Computed values

GeP2O6F2 [P-3], on the lattice of TiP2O6F2 by HSE06+D3(BJ) → calculated band gap 6.55 eV
orthorhombic Cu2BaSe2 [Pnma, orthorhombic] by r2SCAN → volume 21.7 Å³/atom; vs experimental value: volume 21.75 Å³/atom (diffraction)